Crystal; Space group; Case; experiment; Functional; Remark; Result
Mn4Fe; I4/m, no. 87; -; -; PBEsol; doubtful: it relaxed to a cell whose proportions differ from the given one's by over 8%; "near-Fermi-level density of states (DOS, window half-width ≈ 0.2 eV) 1.399 states/eV per atom; spin polarization near E_F 41.58 %; largest single-site spin moment (m_max) 2.180 Bohr magnetons"
Hf6RuRh; I4/mmm, no. 139; -; -; r2SCAN+SOC; -; E_f -0.4 eV per atom
ordered Sr0.5Ca0.5FeO2; I4/mmm, no. 139; -; -; TASK; -; magnetic moment 1.0 Bohr magnetons per atom
C32H30O8S2; P-1; at 2 GPa; C32H30O8S2 (P-1) at ambient pressure: volume 9.78 Å³/atom (100 K, diffraction); HSE06+D3(BJ); -; atomic volume 9 Å^3/atom